DFT results

According to HSE12s, SnSi7 [P-4m2, no. 115] ((001)-plane biaxial strain: +0.5%) has a theoretical energy gap of 0.77 eV.

At the r2SCAN+D3(BJ) level, Na2SiSeO6 [R3, no. 146] (remark: without LO-TO splitting) shows a highest optical phonon frequency at Γ of 784 cm⁻¹.

At the HSE06 level, Al2InN3 [P3m1, no. 156] ((10-10) biaxial strain, ε∥ = +2.25%, ε⊥ = 0) shows a theoretical energy gap of 1.93 eV.

According to r²SCAN, Ba2CaWO6 [C2/m] (+1% uniaxial strain along [001]) has a longest Ba–neighbour distance in the first coordination sphere of 3.256 Å and a mean transverse normal strain of -0.290 %.

According to MACE-MPA-0 (machine-learned potential), Al4NbLu [F-43m, no. 216] has a G_VRH of 85.52 GPa, a modulus of elasticity (Hill average) of 211.2 GPa, a stiffness matrix element C11 of 239.4 GPa, a stiffness matrix element C12 of 79.54 GPa, a stiffness matrix element C44 of 89.47 GPa and a ν_VRH of 0.235.

According to PBEsol, HfLi2I6 [R-3, no. 148] has a CBM effective mass of 1.45 mₑ.

According to MACE-MPA-0 (machine-learned potential), Li2SOH2 [Pmn21, no. 31] has a G_VRH of 15.56 GPa, a modulus of elasticity (Hill average) of 39.75 GPa, a maximum phonon frequency at Γ (simulation cell) of 3651 cm⁻¹, an E_mix (ref. LiOH and LiSH, both Ama2) of 56.31 meV/atom, a ν_VRH of 0.277 and a speed of sound (longitudinal, polycrystalline) of 5.820 km/s.

In the lab, LiMgP (cubic MgAgAs type (C1b, half-Heusler), F-43m) shows a band gap of 2.3 eV (powder, 300 K, UV-Vis diffuse reflectance). According to WC, LiMgP [R-3m] has a theoretical energy gap of 1.56 eV.

According to PET-OMat-S (machine-learned potential), TlKI2 [R3m, no. 160] has an average volume per atom of 46.3 Å³ per atom.

According to HSE06+BSE, LaH2I [P-3m1, no. 164] (+3.6% [11-20]/[0001] shear strain) has a n(589 nm) with excitonic effects of 2.563.

According to r²SCAN, La2OS2 [Ibam, no. 72] has a static dielectric constant of 20.8.

At the r²SCAN level, Ag2PbSiTe4 [I-42m] shows a theoretical energy gap of 0.52 eV.